Computed values

crystal, symmetry, system, theory, remark, result, lab value
NaH, "P6_3/mmc, No. 194", -, DFT (r2SCAN), -, calculated least direct gap 5.07 eV, -
SnSe grown at 500 °C (anion share 1) with Cu at a doping level of 10^19 cm⁻³, -, -, VASP (PBEsol), "in holes, at the solubility limit", log10 of the doping limit per cm³ 20.13, -
PtCa, "Pm-3m, No. 221", (110)-oriented surface, DFT (r2SCAN), -, work function 3.32 eV, -
TaPbF9, "C2/c, No. 15", -, optB86b-vdW, -, formation energy -2.65 eV/atom, -
zircon-type VLaO4, -, -, DFT (r2SCAN), -, calculated band gap 3.45 eV, "VLaO4 (monoclinic monazite, P21/c): band gap = 3.4 eV (powder, 300 K, diffuse reflectance)"
tetragonal Ni2BaAs2, "I4/mmm, No. 139", "(103)-oriented surface, treated as non-magnetic", DFT-PBE, -, work function 3.57 eV, -
Ga2I3, "P2_1/c, No. 14", (110)-oriented surface, "HSE06, with the vacuum from r2SCAN+rVV10", -, ionisation energy by HSE06 6.13 eV; electron affinity by HSE06 at the most stable face 3.10 eV, -
Ag(0.18% Ca) with Σ5(310) grain boundaries and 80 nm grain size, -, -, "PBE saddles and defect formation energies, linear in coverage", -, activation energy of silver at the annealed coverage 1.02 eV, -